At the PET-MAD-S 1.6 (machine-learned potential) level, Na3Cl2I (space group P-3m1) (+2.4% biaxial strain in the (0001) plane) shows a lowest optical phonon at the zone centre (negative if imaginary) of 64.20 cm⁻¹. According to PET-MAD-S 1.6 (machine-learned potential), chromium disilicide (space group P6_422) (under uniaxial strain of -1.2% in the [0001] direction) has a lowest optical phonon at the zone centre (negative if imaginary) of 203.1 cm⁻¹. At the DFT (PBE) level, FeCoPtNi (space group P4mm) shows a lattice constant a of 2.889 Å, a lattice constant c of 5.989 Å, a density of 12.24 g/cm³ and a mean distance to the nearest neighbour of 2.480 Å. At the vdW-DF-C09 level, MgHgSe2 (space group R3m) (+0.8% biaxial strain in the (0001) plane) shows a volume of 28.1 Å³/atom. According to DFT (PBEsol), ScAlB2N4 (space group P1) (P1 ordering, 67% unlike pairs) (remark: doubtful: the cells may differ in a second way, such as a distortion that only some of them made, so their differences needn't come from the stated change) has a formation energy of -1.32 eV/atom. According to PET-MAD-S 1.6 (machine-learned potential), BC8 elemental tin (under uniaxial strain of +1% in the [001] direction) has a volume of 32.4 Å³/atom. In the lab, unstrained Sn (I41/amd) shows a volume of 27.05 Å³/atom (diffraction). At the DFT (PBEsol) level, an isolated sheet of BaSiCS shows a mean distance to the nearest neighbour of 2.085 Å, a height between the outermost atoms of 4.179 Å and a lattice constant a of 3.686 Å. According to rev-vdW-DF2, AuBiH4 (space group Cmmm) (at 3 GPa) has a longest distance from Au to its first shell of neighbours of 1.922 Å and a change in volume of -5.286 %. At the DFT (PBEsol) level, Sn3Si5 (space group P-43m) (fixed Sn3Ge5 cell) shows a calculated band gap of 0.20 eV. At the GFN1-xTB (tight binding) level, TiMo3S8 (space group P-6m2) (remark: doubtful: it relaxed to a cell whose proportions differ from the given one's by over 8%) shows a volume of 17.8 Å³/atom. At the DFT (PBE) level, calcite calcium carbonate shows a hole mass (harmonic mean over directions) of 2.485 m_e. According to MACE-MPA-0 (machine-learned potential), Pd5ZnSe (space group P4/mmm) has a lowest optical phonon at the zone centre (negative if imaginary) of 76.51 cm⁻¹.